Simulation summary

Task: estimate the evGW@r2SCAN result for scandium aluminate (space group Pmc2_1).
Answer: calculated direct band gap 7.192 eV

Experiment gives Mg0.4Zn0.6O (alloy, wurtzite, P63mc) an optical gap of 4.35 eV (film, 298 K, direct-gap plot, excitonic edge, barrier layer, optical transmittance).
Task: estimate the revM06 result for ordered Mg0.4Zn0.6O (space group R3m).
Answer: calculated direct band gap 4.997 eV

Q: What does HSE06 give for MgZnSSe (space group Pmm2)?
A: The calculated direct band gap is 3.149 eV.

Task: estimate the DSH result for Ag3As11 (space group Cm).
Answer: calculated direct band gap 1.240 eV

Measurements on AlN (F-43m) find a smallest direct gap of 5.93 eV (film, spectroscopic ellipsometry).
Q: What does HSE06 give for B1 aluminum nitride?
A: The calculated direct band gap is 7.287 eV.

Q: What does HSE06+D3(BJ) give for Tl2Ga2STe3 (space group P3m1)?
A: The calculated direct band gap is 0.275 eV.

As measured, CdTe (F-43m) has a band gap of 1.56 eV (zincblende, 300 K).
Q: What does MN15 give for cubic cadmium telluride?
A: The calculated direct band gap is 2.412 eV.

Q: What does r2SCAN give for KCuF2 (space group I-42d)?
A: The calculated direct band gap is 0.319 eV.

Q: What does DD-RSH-CAM give for ZnThBr6 (space group C2/m)?
A: The calculated direct band gap is 5.159 eV.

Task: estimate the r2SCAN+rVV10 result for MgBiSbF12 (space group P1) ((001) in-plane biaxial strain of +3%, no out-of-plane cell relaxation).
Answer: calculated direct band gap 3.549 eV

Experiment gives unstrained InGaZnO4 (R-3m) a band gap of 3.27 eV (powder, optical gap).
Task: estimate the r2SCAN result for IGZO (space group R3m) (-0.5% (10-10) biaxial strain).
Answer: calculated direct band gap 1.732 eV

Measurements on N2 (Pa-3) find an optical gap of 8.5 eV (film, 6 K, VUV absorption).
Q: What does PBEsol+D3(BJ) give for nitrogen (space group P6_3/mmc)?
A: The calculated direct band gap is 7.072 eV.

Task: estimate the B3LYP result for RaInO6I (space group P312).
Answer: calculated direct band gap 4.033 eV

Q: What does HSE06 give for SiSb2Se4 (space group R-3m) (at the lattice parameters of SiSb2Te4) (remark: doubtful: a control may not isolate what it is meant to, or may not be quite as described)?
A: The calculated direct band gap is 1.049 eV.

Q: What does HSE06 give for CsRbCdBe2O4 (space group Cm)?
A: The calculated direct band gap is 3.983 eV.

In the lab, unstrained In2Ge2O7 (C2/m) shows a band gap of 4.43 eV.
Task: estimate the r2SCAN+D3(BJ) result for thortveitite-type In2Ge2O7 (space group C2/m) (+1.5% biaxial strain in the (001) plane).
Answer: calculated direct band gap 2.668 eV